DFT results

When HgZn3S2Se2 (P3m1) is calculated with r2SCAN, the m_h* (harmonic average over directions) is 0.348 mₑ.
When MgNi2In (P4/mmm) is calculated with SOGGA (remark: without LO-TO splitting), the top zone-centre optical mode is 308 cm^-1.
When Mg2AsP7 (P1, No. 1) (under biaxial strain of +1% in the (001) plane) is calculated with r2SCAN+D3(BJ), the average volume per atom is 20.0 Å3/atom.
When InGa5P3Sb3 (P3m1) (-2% biaxial strain in the (11-20) plane) is calculated with PBEsol (remark: without LO-TO splitting), the top zone-centre optical mode is 361 cm^-1.
We ran r2SCAN on MgHg4Se2Te3 (I-4m2, No. 119) and found that its ΔE_f is -0.45 eV per atom.
We ran r2SCAN on Sc2ZrIn (P4/mmm) (-1% biaxial strain in the (001) plane) and found that its lowest zone-center optical phonon frequency (negative if imaginary) is 108.9 cm^-1.
We ran BEEF-vdW on Ru3CdSiGe (I4/mmm, No. 139) (using the Ru3ZnSiGe cell parameters) and found that its density of states within about 0.4 eV of the Fermi energy is 0.585 states/eV per atom.
We ran PBEsol on Al7P3As3Sb (R3m, No. 160) and found that its bulk modulus K is 74 GPa.
We ran PBEsol on VW2CN2 (Amm2, No. 38) (using the NbW2CN2 cell parameters) and found that its electron-phonon interaction constant lambda is 0.422 and its 300 K electron mean free path is 5.778 nm.
We ran PBEsol on Nb3VNi8 (Immm) (remark: doubtful: it relaxed to a cell whose proportions differ from the given one's by over 8%) and found that its average volume per atom is 12.4 Å3/atom.
When BaPdO3 (P6_3mc, No. 186) (under uniaxial strain of +1.2% in the [11-20] direction) is calculated with PET-OMat-S (machine-learned potential), the average volume per atom is 15.9 Å3/atom.
When LiNbO3-type MgTiO3 (R3c) (+2% biaxial strain in the (10-10) plane) is calculated with HSE06, the average volume per atom is 10.4 Å3/atom. Experiment gives unstrained MgTiO3 (R-3) a volume of 10.25 Å³/atom (diffraction).